Calculated properties

When NbW3 [Cmmm] is calculated with SevenNet-0 (machine-learned potential) (remark: without LO-TO splitting), the highest zone-center phonon frequency is 195 cm-1.
We ran GGA-PBE on MnFe2Co [P2/m] (biaxial ε∥ = +1%, (001) plane) and found that its volume is 11.5 Å³/atom.
When Hf3Te4 [R-3m] (+0.75% biaxial strain in the (0001) plane) is calculated with PBE+D3(BJ), the strain normal to the (0001) plane is -0.313 %.
When beta-quartz SiO2 is calculated with GGA-PBEsol, the density is 2.400 g/cm³, the mean distance to the nearest neighbour is 1.617 Å, the lattice constant a is 5.086 Å, the lattice constant c is 5.567 Å and the shortest distance from Si to another atom is 1.617 Å. Measurements on it find a density of 2533 kg/m³ (β-quartz, high-temperature phase) and a = 4.997, c = 5.455 Å (β-quartz).
We ran r²SCAN on MoV3S8 [C2/m] and found that its density of states within about 0.4 eV of the Fermi level is 0.753 states/eV per atom.
We ran LDA on a two-dimensional (2D) nanosheet of ordered Mo0.5W0.5Te2 and found that its theoretical smallest direct gap is 1.206 eV.
When NbAs [I41md] (biaxially strained by +2% in the (001) plane, cell otherwise fixed) is calculated with PET-OMAD-S (machine-learned potential) (remark: without LO-TO splitting), the highest zone-center phonon frequency is 249 cm-1. In the lab, unstrained NbAs (non-centrosymmetric body-centred tetragonal (NbAs type), I41md) shows a highest zone-centre phonon of 268.2 cm⁻¹ (single crystal, 300 K, polarized micro-Raman).
When TiHf2NbO8 [P2] ([010] axis strained by +1.5%, remaining dimensions unchanged) is calculated with GGA-PBEsol (remark: doubtful: the average over energy may be far from the value at the Fermi level itself, and can even change the other way), the density of states within about 0.4 eV of the Fermi level is 0.327 states/eV per atom and the spin polarisation near the Fermi level is 55.34 %.
We ran PET-OMAD-S (machine-learned potential) on IrCoSi2 [P21] (-1.2% uniaxial strain along [001]) and found that its energy relative to the unstrained cell is 0.998 meV/atom and its uniaxial stress, positive in tension is -2.199 GPa.
We ran PBE+SOC on a sheet of PtS2 (+1% biaxial strain in its plane) (remark: doubtful) and found that its mean electron effective mass is 0.41 m_e.
When CdCl2 [R-3m] (biaxial ε∥ = +1%, (0001) plane) is calculated with HSE06@PBE, the theoretical smallest direct gap is 4.836 eV. When unstrained CdCl2 (R-3m) is measured, the band gap is 6.4 eV (single crystal, near-normal-incidence reflectance).
We ran AM05 on BaSrHf2O6 [P4/mmm] (ε_[001] = +1%, uniaxial) and found that its mean electron effective mass is 0.46 m_e.
When ordered Sc0.5In0.5N [I41/amd] is calculated with LDA, the density is 6.701 g/cm³, the mean distance to the nearest neighbour is 2.213 Å, the lattice constant a is 4.546 Å, the lattice constant c is 9.008 Å and the shortest distance from In to another atom is 2.274 Å.
We ran GGA-PBEsol on a two-dimensional (2D) nanosheet of NiClI (biaxial in-plane strain ε = -1.2%) and found that its mean distance to the nearest neighbour is 2.483 Å, its height between the outermost atoms is 2.798 Å, its shortest distance from Cl to its first shell of neighbours is 2.410 Å and its longest distance from Cl to its first shell of neighbours is 2.410 Å.
We ran r²SCAN on SnPtSe4 [P-3m1] (-1% biaxial strain in the (0001) plane) and found that its density of states within about 0.2 eV of the Fermi level is 0.091 states/eV per atom.
When a sheet of InBiPBr (+1% biaxial strain in its plane) is calculated with GGA-PBE, the energy relative to the unstrained cell is 1.148 meV/atom and the mean in-plane stress, positive in tension is 0.535 N/m.
We ran GGA-PBEsol on CdTiH3F3 [Pmmm] (ε_[010] = -1.2%, uniaxial) and found that its longest distance from Cd to its first shell of neighbours is 1.887 Å and its mean transverse strain is 0.064 %.
When Mg3FeSi2O8 [Pmc21] (biaxial ε∥ = +2%, (001) plane) is calculated with MACE-MPA-0 (machine-learned potential), the volume is 11.2 Å³/atom.
When KScF4 [I-4m2] is calculated with GGA-PBE, the hole mass (harmonic mean over directions) is 3.801 m_e.
When SnSi3 [P-4m2] is calculated with HSE06@PBE, the theoretical smallest direct gap is 0.985 eV.
When Na2TaNbO6 [R3] is calculated with HSE06@PBE, the theoretical smallest direct gap is 4.568 eV.
We ran PBE+D3(BJ) on NiPS3 [C2/m] (-1% biaxial strain in the (001) plane) and found that its longest distance from Ni to its first shell of neighbours is 2.398 Å and its strain normal to the (001) plane is 0.427 %.
When InMnF3 [R3m] is calculated with GGA-PBE, the net magnetic moment is 1.00 μB/atom.
We ran GGA-PBEsol on Pb2ScNbO6 [Pmm2] and found that its theoretical smallest direct gap is 2.339 eV. In experiments on Pb2ScNbO6 (alloy, Pm-3m), the band gap is 3.2 eV (optical absorption edge).